As2S5 (space group Fdd2, no. 43), point defect Se_{S} (next to 2 As), sublattice concentration 1/30 / DFT-PBEsol / substitutional energy 0.14 eV
FrMnBr3 (space group P63/mmc), (10-10) surface, 19.8 Å film / DFT-HSE06 (remark: not the ground state) / surface energy 0.08 J/m²
CuNi3Co3 (space group P6_3/m, no. 176) / DFT-r2SCAN / ΔHf 0.05 eV per atom
GaZn3Pt4Sr2 (space group P-4m2, no. 115), neutral point defect V_{Pt} (site 1 of 3), 30-atom supercell / DFT-HSE06 / density of states within about 0.4 eV of the Fermi energy 0.304 states/eV per atom
IrMnTiGe (space group F-43m, no. 216), neutral point defect Ge_{Ir}, 32-atom supercell / DFT-r2SCAN / average nearest-neighbor outward relaxation at the defect site 0.014 angstrom / maximum displacement of a host atom from its unrelaxed position 0.053 angstrom
TiCu4 (space group I4/m), (100) surface, 11.6 Å film / DFT-r2SCAN / density of states within about 0.2 eV of the Fermi energy 0.512 states/eV per atom
In4Mg4Ba5 (space group C2/m, no. 12), (101)-oriented surface, 14.1 Å thick / DFT-r2SCAN / density of states within about 0.2 eV of the Fermi energy 0.830 states/eV per atom
cubic perovskite MnTlCl3 (space group Pm-3m, no. 221), point defect In_{Mn}, sublattice concentration 1/6 / DFT-PBEsol / total spin magnetic moment of the cell 4 μB / largest atomic spin magnetic moment 4.271 μB
MgHgZn2Te2Se2 (space group C2) / DFT-HSE06 / ΔHf -0.73 eV per atom
RhRuMgSi (space group F-43m, no. 216), point defect Ga_{Si}, sublattice concentration 1/8 / r2SCAN-L / density of states within about 0.4 eV of the Fermi energy 0.423 states/eV per atom
PdBi2 (space group Fm-3m, no. 225) / DFT (LDA) / calculated bandgap energy 0.00 eV [expt.: PdBi2 (C2/m): band gap = 0 eV (a metal, no gap)]
AgLaMgSi2 (space group I-4m2, no. 119), (100)-oriented surface, 8.5 Å thick / TM / WF 3.71 eV
Al2In3NP4 (space group Cm, no. 8), neutral point defect In_{i}, 30-atom supercell / DFT-PBEsol (remark: doubtful: the moment doesn't fit the electron count, so bands are partly filled on this k-mesh) / total spin magnetic moment of the cell 0.556 μB / largest atomic spin magnetic moment 0.031 μB
HgLiRb2F6 (space group Fm-3m, no. 225) / DFT-PBEsol / calculated bandgap energy 0.00 eV
Ni3Pt4 (space group R3, no. 146), neutral point defect V_{Ni}, 28-atom supercell / DFT-r2SCAN / density of states within about 0.4 eV of the Fermi energy 1.038 states/eV per atom / DOS spin polarization near EF -49.87 % / total spin magnetic moment of the cell 15.59 μB / largest atomic spin magnetic moment 1.036 μB
Ta2PdAl3 (space group P63/mmc) / HSEsol / density of states within about 0.4 eV of the Fermi energy 0.290 states/eV per atom